TiS (space group P-6m2), P_{S}, site fraction 1/27 / GFN1-xTB (tight binding) / density of states within about 0.4 eV of the Fermi level: 2.599 states/eV per atom
MnFe2CoNi6 (space group P2_1/m) / MEAM (force field) / shear modulus (Hill average): 77.82 GPa / Young's modulus (Hill average): 204.8 GPa / highest zone-centre vibration of the computed cell: 297.0 cm⁻¹ / energy of mixing from MnFe3Ni6 and MnCo3Ni6 in the P21/m structure: -10.55 meV/atom / Poisson's ratio (Hill average): 0.316 / longitudinal speed of sound in a polycrystal: 5.844 km/s
Ta4V5WC5 (space group P3m1) / DFT-PBEsol / bulk modulus: 253 GPa
CuGeSiP3(010) surface (space group Cm), 5.6 Å thin film / DFT (LDA) (remark: doubtful: it includes the strain energy of another functional's geometry) / surface energy: 1.0 J/m2
LaZnGa3 (space group I4mm), Ga_{Zn}[0], 25-atom host supercell / DFT-r2SCAN / mean outward shift of the defect site's first shell of neighbours: 0.042 Å / largest shift of a host atom: 0.047 Å
Nb2Mo3Si10 (space group Fmmm), Mo_{Nb}[0], 45-atom host supercell / DFT-r2SCAN / density of states within about 0.4 eV of the Fermi level: 0.232 states/eV per atom
MgHgTe2 (space group Pmn21) / DFT-HSE06 / calculated band gap: 1.3 eV
La2Pd4P3 (space group C2) / TM / density of states within about 0.4 eV of the Fermi level: 0.266 states/eV per atom
TiV3C2Ge2 (space group P3m1), Ge_{V}[0] (site 2 of 3), supercell size: 32 atoms, reference: pure elements / vdW-DF3-opt1 (remark: doubtful: it includes the strain energy of another functional's geometry) / formation energy: 4.5 eV
V3PdCu (space group I4mm), (110) surface, 4.2 Å film / DFT-PBEsol / surface energy: 2.3 J/m2
Mg4Sn3 (space group Immm), Sn_{i}[0], 35-atom host supercell / DFT-r2SCAN / largest shift of a host atom: 1.010 Å
TlCl(001) surface (space group Fm-3m), 12.7 Å thin film / LAK (remark: doubtful: it includes the strain energy of another functional's geometry) / surface energy: 0.1 J/m2
CsMnBr3 (space group P6_3/mmc) / WC (remark: not the ground state) / volume: 31 Å³/atom [experiment: volume = 32.76 Å³/atom (diffraction)]
cubic perovskite TlMnCl3 (space group Pm-3m), I_{Cl}, site fraction 1/18 / PBEsol+DMFT / largest lasting moment of a d shell in the paramagnet: 4.861 μB / largest instantaneous moment of a d shell: 4.875 μB
Sn2Ge11Si3 (space group Pm), neutral Ge vacancy (site 2 of 11), 32-atom cell, from the pure elements / DFT (LDA) (remark: doubtful: a label or description may not fit the structure that was computed) / formation energy: 1.7 eV
NbCo4Ag (space group F-43m), H_{i}[0], 24-atom host supercell / DFT (LDA) / density of states within about 0.4 eV of the Fermi level: 1.355 states/eV per atom / spin polarisation near the Fermi level: -40.68 % / net spin moment of the cell: 10.08 μB / largest spin moment on one atom: 0.880 μB